Calculated properties

Crystal & Space group & Case & Theory & Remark & Result & experiment \\
\hline
MgZnO$_{2}$ & P$\bar{6}$m2 & - & r2SCAN & - & computed band-gap energy 1.8 eV & Mg0.5Zn0.5O (alloy): band gap 4.5 eV (film, metastable solid solution) \\
HgCdTe2 & I-42d & temperature: 300 & derived from AMSET without the carriers' screening of phonons (r2SCAN's bands fitted to HSE06's, with spin-orbit coupling), and from the phonons' Boltzmann equation (r2SCAN) & - & peak p-type ZT at 600 K with the lattice thermal conductivity scaled from 300 K 1.02 & - \\
wurtzite silver iodide & - & - & optB86b-vdW & - & formation energy -0.2 eV/atom & formation enthalpy -62 kJ/mol, or -0.321 eV/atom (hexagonal, 298 K) \\
Ge$_{2}$SiAs$_{3}$ & C2/m & non-spin-polarized & r2SCAN & - & cell volume per atom 28 Å³/atom & - \\
YSb3Te7Se2 & C2221 & - & r2SCAN & - & computed band-gap energy 0.8 eV & - \\
KAl$_{2}$GeAs & P3m1 & temperature: 300 & r2SCAN+rVV10 & - & κ$_{L}$ along the highest-κ direction at room temperature (r2SCAN, BTE) 8.47 W/mK; isotropic average of the lattice thermal conductivity tensor at room temperature without isotopic disorder (phonon Boltzmann equation, r2SCAN meta-GGA) 6.65 W/mK; 4ph scattering rate Γ$_{4ph}$ normalised by the total rate for heat-carrying modes at room temperature (BTE with r2SCAN force constants) 10.4 %; thermal-conductivity-weighted median phonon mean free path at room temperature from r2SCAN BTE calculations 27.7 nm; r2SCAN phonon thermal conductivity in the a direction at room temperature from Boltzmann transport theory 8.47 W/mK; b-axis lattice thermal conductivity at room temperature from the Boltzmann transport equation with r2SCAN 8.47 W/mK & - \\
Sc$_{10}$TaNb$_{9}$O$_{40}$ & C2 & - & a fit to the RPA's screening (on r2SCAN's bands) & - & range-separation parameter μ 1.39 Å⁻¹ & - \\
Ho$_{3}$Mn$_{2}$Ni$_{7}$ & R$\bar{3}$m & - & r2SCAN & 4f moments left out & largest site-resolved magnetic moment 3.47 μB; μ_0M_s 0.00 T; modulus of the electron spin polarization P(E$_{F}$) 0.00 %; min(E$_{non}$-FM) − E$_{FM}$ -11 meV per magnetic atom & - \\
CuAu-ordered copper indium telluride & P$\bar{4}$m2 & - & HSE06 & - & computed min. direct gap 0.82 eV & CuInTe2 (I-42d): band gap 0.95 eV \\
Li2Zr2Rh2TlSb & P-4m2 & - & r2SCAN & - & cell volume per atom 17 Å³/atom & - \\
Zr$_{2}$Ta$_{3}$C$_{4}$O & R$\bar{3}$m & - & r2SCAN & - & shear modulus 171 GPa; Young's modulus 424 GPa & - \\
molybdenum diboride (MoB$_{2}$) & I4$_{1}$/amd & - & r2SCAN & - & compression modulus 326 GPa & MoB2 (R-3m): bulk modulus 314 GPa (powder, synchrotron XRD in diamond anvil cell to 24.1 GPa) \\